Computed values

Formula, Space group, Functional, Calculated band gap [eV], experiment
Na3Sr2SbO6, C2/m, PBE0, 4.8, -
Li2AgPS4, Pmn21, HSE, 3.7, -
In₂Zn₃Te₆, "C2, #5", DD-RSH-CAM with spin-orbit coupling, 1.6, -
chalcopyrite SnBeAs₂, -, HSEsol, 1.3, -
urea (CH4ON2), P-421m, HSE, 6.7, optical gap = 6.18 eV (optical data)
HfBi₁₂O₂₀, "I23, #197", r2SCANh, 3.5, -
BiMn₂O₆P, "Pnma, #62", r2SCAN+U, 2.5, -
Ni₂Li₂Si, "R3̄m, #166", GGA-PBEsol, 0.0, -